Ru3RhCo3 (space group R3m)
functional: PET-OMat-S (machine-learned potential)
formation energy per atom: 0.2 eV/atom

AlGa7P4As4 (space group P-1)
functional: DFT-PBEsol
formation energy per atom: -0.1 eV/atom

Ti8FeCo3In4 (space group P1)
functional: DFT-r2SCAN
formation energy per atom: -0.2 eV/atom

Cu2HPS4 (space group P1)
functional: PET-OMat-S (machine-learned potential)
formation energy per atom: -0.2 eV/atom

Zr3Ir (space group Pm-3n)
functional: rSCAN
remark: doubtful: it includes the strain energy of another functional's geometry
formation energy per atom: -0.5 eV/atom

NiBi (space group Cmcm)
functional: r2SCAN+rVV10
formation energy per atom: 0.1 eV/atom
observed: NiBi (P63/mmc): formation enthalpy = -7.8 kJ/mol, or -0.0404 eV/atom

Ir2AuZn3 (space group P4/mmm)
functional: DFT-HSE06
remark: doubtful: it includes the strain energy of another functional's geometry
formation energy per atom: -0.3 eV/atom

epsilon-Ti2N
functional: DFT-HSE06
remark: doubtful: it includes the strain energy of another functional's geometry
formation energy per atom: -1.4 eV/atom
observed: formation enthalpy = -397.4 kJ/mol (handbook value quoted as experimental)